Q: What does HISS give for a neutral vacant selenium site (site 2 of 4) in Ga₃AlSe₄ (P6₃mc, #186) (48-atom supercell)?
A: The computed largest Eg near the Fermi energy is 1.264 eV and the computed highest occupied to lowest unoccupied eigenvalue gap is 1.264 eV.

Task: estimate the PBEsol result for a (100) slab of Zr₂Zn₃ (Fdd2, #43) (6.9 Å thick film).
Answer: surface energy 1.8 J/m²

Task: estimate the PBEsol result for a hafnium dopant on a bismuth site (site 2 of 2) in Y₃BiO₇ (P-1, #2) (on 1 of 4 sublattice sites).
Answer: total magnetization of the cell 1 Bohr magnetons and maximum local spin moment 0.137 Bohr magnetons

Q: What does r2SCAN give for a molybdenum dopant on an indium site in CsCl-type PdIn (on 1 of 16 sublattice sites)?
A: The DOS near EF (about ±0.4 eV) is 0.340 states/eV per atom, the spin polarisation near the Fermi level is -6.09 %, the total magnetization of the cell is 3.676 Bohr magnetons and the maximum local spin moment is 2.711 Bohr magnetons.

Q: What does r2SCAN give for Pt₂AgSe₃ (P-3m1, #164)?
A: The average volume per atom is 21 Å^3/atom.

Q: What does PBEsol give for WNbV₂C₃ (Cm, #8)?
A: The DOS near EF (about ±0.4 eV) is 0.531 states/eV per atom.

Task: estimate the rVV10 result for a two-dimensional crystal of SbSeO (C2, #5) (3-layer slab).
Answer: electron affinity 4.0 eV

Q: What does r2SCAN+rVV10 give for a neutral K vacancy (site 2 of 3) in K3NaZn2Sn2 (Pm) (32-atom cell) (remark: doubtful: the moment doesn't fit the electron count, so bands are partly filled on this k-mesh)?
A: The total magnetization of the cell is 0.750 Bohr magnetons and the maximum local spin moment is 0.097 Bohr magnetons.

Q: What does MACE-MPA-0 (machine-learned potential) give for Ce₂Co₃IrB₄C₂ (C222, #21)?
A: The formation enthalpy is -0.5 eV/atom.

Task: estimate the PBEsol result for In₃Al₂P₃Sb₂ (Imm2, #44).
Answer: electron effective mass m* 0.07 m0

Q: What does r2SCAN give for TiMnCoSn (F-43m, #216)?
A: The computed energy band gap is 0.2 eV.

Q: What does PBEsol give for a platinum dopant on a palladium site (site 4 of 4) in Co₇Pd₄Ni₃ (P3m1, #156) (x_Pt = 25%)?
A: The a is 2.582 Å, the c is 28.78 Å, the average distance from the dopant site to its 12 nearest neighbors is 2.660 Å and the volumetric strain based on volume per atom is 0.690 %.

Q: What does vdW-DF2 give for a (010) slab of Y₆C₂PS₃ (C2/m, #12) (5.6 Å thick film)?
A: The DOS near EF (about ±0.2 eV) is 0.426 states/eV per atom.

Task: estimate the LDA result for a (100) slab of B₅N₄P (I-4, #82) (6.0 Å thick film) (remark: doubtful: it includes the strain energy of another functional's geometry).
Answer: surface energy 3.5 J/m²

Task: estimate the HSE06 result for Ge substituting for Sn in Ta2SnO6 (C2/c) (1 in 4).
Answer: substitution energy E_sub 0.4 eV

Q: What does HSE06 give for Ta3Mo5 (Im-3m)?
A: The computed energy band gap is 0.0 eV.

Q: What does r2SCAN give for NbMoGe₄ (C2/m, #12)?
A: The minimum nearest-neighbour distance is 2.711 Å.

Task: estimate the rVV10 result for a neutral O vacancy (3-fold site) in CuSO3 (C2/m) (30-atom cell).
Answer: total magnetization of the cell 0.042 Bohr magnetons and maximum local spin moment 0.470 Bohr magnetons

Q: What does PBEsol give for a neutral indium-on-strontium antisite defect (5-fold site) in Ba₂Sr₃In₅Sn (P-6m2, #187) (33-atom supercell)?
A: The DOS near EF (about ±0.4 eV) is 0.518 states/eV per atom.

Task: estimate the rev-vdW-DF2 result for Hf₄SiP (P4/mcc, #124).
Answer: DOS near EF (about ±0.4 eV) 0.393 states/eV per atom

Q: What does PBEsol give for Cu₂ZnIn₂Se₂S₃ (Cm, #8)?
A: The bulk modulus K is 70 GPa.

Task: estimate the SevenNet-0 (machine-learned potential) result for NaLiMn2Cl6 (R3).
Answer: polycrystalline transverse sound velocity 1.907 km/s and elastic Debye temperature θD 224.5 K

Task: estimate the evGW0@PBEsol result for a two-dimensional crystal of FeOCl-type ZrNCl (1 ML).
Answer: computed lowest direct bandgap 3.680 eV
In experiments on bulk ZrNCl (R-3m), the smallest direct gap is 3.4 eV (at an unstated temperature, by optical absorption).

Q: What does PBEsol give for a neutral germanium self-interstitial in SrCaCuGe₂Si (Fmmm, #69) (24-atom cell, chemical potentials of the pure elements)?
A: The ΔEf is 1.5 eV.

Q: What does PET-OMat-S (machine-learned potential) give for Sn₃Ge₃SeS₃Te₂ (Cm, #8)?
A: The G_VRH is 14.71 GPa, the aggregate Young's modulus Y (VRH) is 37.60 GPa, the maximum zone-centre phonon frequency ω_max of the modelled cell is 223.2 cm-1, the mixing energy relative to Sn₃Ge₃Se₄Te₂ and Sn₃Ge₃S₄Te₂ in the Cm structure is -0.206 meV per atom, the Poisson's ratio (Hill) is 0.278 and the speed of sound (longitudinal, polycrystalline) is 3.027 km/s.

Task: estimate the PBEsol result for an aluminum dopant on a platinum site in a sheet of PtSe₂ (on 1 of 12 sublattice sites).
Answer: substitution energy E_sub -0.4 eV

Task: estimate the PBEsol result for a neutral ruthenium-on-zinc antisite defect in RuPdZnGa (F-43m, #216) (32-atom supercell).
Answer: DOS near EF (about ±0.4 eV) 0.484 states/eV per atom

Q: What does r2SCAN0 give for Al₃GaPAs₃ (Cm, #8)?
A: The computed energy band gap is 2.8 eV.

Task: estimate the PET-OMat-S (machine-learned potential) result for V₄MnAl (P4/mmm, #123) (remark: without LO-TO splitting).
Answer: highest-frequency Γ mode without LO–TO splitting 337 cm-1

Q: What does PBEsol give for a (11-20) slab of Sr₆Rh₂Ag (P-31m, #162) (3.7 Å thick film)?
A: The work function Φ is 2.5 eV.

Task: estimate the r2SCAN+SOC result for the (10-10) surface of Ti2Ge (P-62m) (6.0 Å film).
Answer: computed energy band gap 0.0 eV

Task: estimate the HISS result for a neutral vacant manganese site in a sheet of Ca₂MnI₆ (36-atom supercell).
Answer: electron affinity 7.2 eV